DFT results

Sc2(SeO3)2(SeO4) (space group P2_1/c)
functional: HSE06, on the structure from r2SCANh
electronic permittivity in HSE06: 3.07

Au2(SeO3)2(SeO4) (space group Cmc2_1)
functional: HSE06, on the structure from r2SCAN+rVV10
electronic permittivity in HSE06: 3.96

K2Hg3Ge2Se8 (space group Aea2)
functional: HSE06, on the structure from r2SCAN
electronic permittivity in HSE06: 5.56

Ba2LuCuO4 (space group P4/mmm)
functional: HSE06, on the structure from r2SCAN
electronic permittivity in HSE06: 3.88

wurtzite CoO (space group P6_3mc)
functional: HSE06, on the structure from r2SCAN+U
electronic permittivity in HSE06: 4.28
experiment: CoO (Fm-3m): electronic permittivity = 5.3 (experimental column of Table I)

ScSbS3 (space group Pnma)
functional: HSE06, on the structure from r2SCAN+rVV10
electronic permittivity in HSE06: 7.52

2H-AgFeO2
functional: HSE06, on the structure from r2SCAN+U
electronic permittivity in HSE06: 6.12

Ba3Sc2F12 (space group P4/mbm)
functional: HSE06, on the structure from r2SCAN
electronic permittivity in HSE06: 2.37

ZnAl4As4Se (space group R3m)
functional: HSE06, on the structure from r2SCAN+rVV10
electronic permittivity in HSE06: 7.73

ordered Ga0.75Al0.25Sb (space group P-43m)
functional: HSE06, on the structure from r2SCAN+rVV10
electronic permittivity in HSE06: 12.65

Ba3ZnNb2O9 (space group P-3m1)
functional: HSE06, on the structure from r2SCAN
electronic permittivity in HSE06: 4.45

Y2BeO4 (space group Pnma)
functional: HSE06, on the structure from r2SCAN
electronic permittivity in HSE06: 3.36

Gd2Zr2O7 (space group Fd-3m)
functional: HSE06, on the structure from r2SCAN
electronic permittivity in HSE06: 4.19

SrSi6N8 (space group Imm2)
functional: HSE06, on the structure from r2SCAN
electronic permittivity in HSE06: 4.19

NaCuZrS3 (space group Pnma)
functional: HSE06, on the structure from r2SCAN
electronic permittivity in HSE06: 6.21

BaTi2O5 (space group C2)
functional: HSE06, on the structure from r2SCAN+rVV10
electronic permittivity in HSE06: 4.56

Hg3GeO4 (space group P1)
functional: HSE06, on the structure from r2SCAN+rVV10
electronic permittivity in HSE06: 4.80

Gd3Ga5O12 (space group Ia-3d)
functional: HSE06, on the structure from r2SCAN
electronic permittivity in HSE06: 3.75

KSbS2 (space group C2/c)
functional: HSE06, on the structure from r2SCAN+rVV10
electronic permittivity in HSE06: 5.13

FeTi2O5 (space group Cmcm)
functional: HSE06, on the structure from r2SCAN+U
electronic permittivity in HSE06: 5.06

CsSrI3 (space group Cmcm)
functional: HSE06, on the structure from r2SCAN+rVV10
electronic permittivity in HSE06: 3.18

Ag3AsS4 (space group Pmn2_1)
functional: HSE06, on the structure from r2SCAN
electronic permittivity in HSE06: 6.37

α-Al2O3 (space group R-3c)
functional: HSE06, on the structure from r2SCAN
electronic permittivity in HSE06: 3.04
experiment: electronic permittivity = 3.1 (single crystal, 300 K)

rutile TiO2 (space group P4_2/mnm)
functional: HSE06, on the structure from r2SCAN
electronic permittivity in HSE06: 6.04
experiment: electronic permittivity = 7.3 (rutile, square of refractive index)